Computed values

crystal  symmetry  case  functional  V/N [A^3/atom]  measured
rhombohedral Ba₃Y₄O₉  R3  -  DFT-r2SCAN  17.0  -
rhombohedral ZrNb₃C₃  R3m  pressure: 1.5 GPa  HSE03  12.7  -
rhombohedral Ca₂NiPt₃  R3̄m  -  AM05  17.3  -
monoclinic Mg₂CdZnSe₄  Cm  -  DFT-PBEsol  25.7  -
tetragonal LaScGa₂  P4/mmm  -0.5% strain applied along the [001] axis  optB88-vdW  22.7  -
tetragonal Na₂GeMoN₄  I4̄  +0.8% strain applied along the [001] axis  DFT-PBEsol  14.2  -
orthorhombic CaYAg₂Ga₄  Amm2  -  PET-OMat-S (machine-learned potential)  20.2  -
La2Al2O2Se3S  Pmc21  -  SevenNet-0 (machine-learned potential)  19.9  -
rhombohedral Mg₂AlB₆  R3̄m  -  BEEF-vdW  9.1  -
hexagonal SrAgSb  P6̄m2  -  SCAN  28.6  SrAgSb (P63/mmc): volume 27.93 Å³/atom (diffraction)
tetragonal CsCaP  P4/nmm  +0.5% (001) biaxial strain  DFT-r2SCAN  35.1  -
orthorhombic RhPtZnSn  Pmmm  -  BLYP  17.1  -